{"formula": "orthorhombic Pb4Zr2Sb2O13", "sg": "No. 44", "case": "-1.2% [100] uniaxial strain", "xc": "PET-OMat-S (machine-learned potential)", "volume [Å³ per atom]": 14.9}
{"formula": "trigonal CaZn2Sb2", "sg": "No. 164", "experiment": "volume 25.50 Å³/atom (diffraction)", "xc": "GGA-PBEsol", "volume [Å³ per atom]": 24.7}
{"formula": "monoclinic TiNb2TaO8", "sg": "No. 6", "xc": "GGA-PBEsol", "volume [Å³ per atom]": 11.4}
{"formula": "tetragonal YGaN2", "sg": "No. 115", "xc": "MACE-MPA-0+D3(BJ) (machine-learned potential)", "volume [Å³ per atom]": 14.6}